triclinic CuMnF4 (P-1)
functional: r2SCAN
average volume per atom: 12 Å^3/atom

orthorhombic LiMn2TeO6 (Pnn2)
functional: r2SCAN
average volume per atom: 11 Å^3/atom

tetragonal BeCoF4 (I-4)
functional: r²SCAN+U
average volume per atom: 16 Å^3/atom

Tb3SnN (Pm-3m)
functional: r2SCAN
average volume per atom: 22 Å^3/atom

tetragonal Gd2GeWO8 (I-4)
functional: r2SCAN
average volume per atom: 12 Å^3/atom

monoclinic CrAsO4 (chromic arsenate) (P21/c)
functional: PBE
average volume per atom: 10 Å^3/atom

rhombohedral Pb2InTaO6 (lead indium tantalate) (R3)
functional: r²SCANh
average volume per atom: 14 Å^3/atom

Cu7SnBi (P4/nmm)
functional: r2SCAN
average volume per atom: 16 Å^3/atom

Th3NiRu2 (Cmcm)
functional: r2SCAN
average volume per atom: 22 Å^3/atom

tetragonal FeF2 (iron difluoride) (I41/amd)
functional: r²SCAN+U
average volume per atom: 15 Å^3/atom
experimental value: FeF2 (P42/mnm): volume 12.17 Å³/atom (diffraction)

Hf4H7 (P-42m), no spin
functional: r2SCAN
average volume per atom: 9 Å^3/atom

tetragonal OsBeSi (I4mm)
functional: PBE
average volume per atom: 11 Å^3/atom

monoclinic LuTiO3Cl (C2/m)
functional: PBE
average volume per atom: 15 Å^3/atom

tetragonal Ti2CuSb3 (P-4m2)
functional: r2SCAN
average volume per atom: 20 Å^3/atom
experimental value: volume 22.18 Å³/atom (diffraction)

K3OI (P63/mmc)
functional: PBE
average volume per atom: 35 Å^3/atom
experimental value: K3OI (Pm-3m): volume 29.49 Å³/atom (diffraction)

orthorhombic AgAlS2 (silver thioaluminate) (Cmmm)
functional: HSE06
average volume per atom: 23 Å^3/atom
experimental value: AgAlS2 (P3m1): volume 18.14 Å³/atom (diffraction)

monoclinic NiZrTa2O8 (P2)
functional: PBE
average volume per atom: 12 Å^3/atom

tetragonal Na2RhP (P4/nmm)
functional: r2SCAN
average volume per atom: 23 Å^3/atom

monoclinic AgFeCl6 (P2/m)
functional: r²SCAN+U
average volume per atom: 25 Å^3/atom

Rh2O3 (R-3c)
functional: r²SCAN+rVV10
average volume per atom: 10 Å^3/atom

tetragonal ordered ZrPSe0.5S0.5 (P4mm)
functional: r2SCAN
average volume per atom: 19 Å^3/atom

ZnCo2O4 (Fd-3m)
functional: r²SCAN+U
average volume per atom: 9 Å^3/atom

monoclinic Ba2InBSe5 (Pm)
functional: r2SCAN
average volume per atom: 30 Å^3/atom

tetragonal NaGaS2 (I-42d)
functional: vdW-DF3-opt2
average volume per atom: 23 Å^3/atom

TaNbW2B4 (Pmm2)
functional: r2SCAN
average volume per atom: 11 Å^3/atom

brucite MDH
functional: rVV10
average volume per atom: 8 Å^3/atom
experimental value: volume 8.15 Å³/atom (diffraction)

monoclinic Cs3CuCl5 (C2/c)
functional: r²SCAN+rVV10
average volume per atom: 30 Å^3/atom

rhombohedral CoSCl (R3m)
functional: r²SCAN+rVV10
average volume per atom: 17 Å^3/atom

ZrCo4P2 (P42/mnm)
functional: r2SCAN
average volume per atom: 12 Å^3/atom

cubic PtGeTe (P213)
functional: r²SCAN+rVV10
average volume per atom: 21 Å^3/atom

tetragonal Tl2OsCl6 (thallium(I) hexachloroosmate(IV)) (I4/mmm)
functional: r²SCAN+rVV10
average volume per atom: 25 Å^3/atom

cubic Rb2CuInCl6 (Fm-3m)
functional: r²SCAN+rVV10
average volume per atom: 25 Å^3/atom